Calculated properties

Formula  Space group  Method  Mean atomic volume [Å^3/atom]  experiment
KCu2S4  No. 115  r2SCAN  25.1  -
Ti2MoHg  No. 225  r2SCAN+rVV10  16.6  -
CdZn(SCN)4  No. 82  r2SCAN  20.1  -
CsCl-type LiAg  -  r2SCAN  15.5  volume 15.90 Å³/atom (diffraction)
In7Zr2Se6Cl9  No. 174  HSE06+D3  29.0  -
LiB3  No. 131  r2SCAN  9.4  -
Ge2HBr·2H2O  No. 8  r2SCAN+rVV10  14.0  -
TiNi3-type ThPd3  -  r2SCAN  18.5  -
SrCaH2Br2  No. 99  r2SCAN  20.7  -
Rb4Ba5W7O28  No. 3  r2SCAN  18.8  -
Cs3Na2TaO5  C2/c  r2SCAN  19.9  -
SeBr2Cl2  No. 121  r2SCAN+rVV10  29.6  -
PbNbS2  No. 187  r2SCAN  21.5  -
La4Zn3Sb8  No. 115  r2SCAN+rVV10  27.3  -
AgHg4  No. 229  r2SCAN  27.4  -
ZnAlAsSe  No. 160  HSE06  23.0  -
NbO2F  Pma2  r2SCAN+rVV10  14.9  -
Tl4ICl3  Im-3m  r2SCAN+rVV10  30.0  -
Na4BaSb2  No. 166  r2SCAN  31.6  -
BaAgCoF6  No. 1  r2SCAN+U  13.8  -
AgNbO3  No. 148  PBE0  13.7  AgNbO3 (Pbcm): volume 12.15 Å³/atom (292 K, diffraction)
Rb2Ag3P2  No. 164  r2SCAN  30.5  -
LiCrF6  No. 148  r2SCAN+U  11.6  -
SbAs3S6  No. 7  r2SCAN+rVV10  25.6  -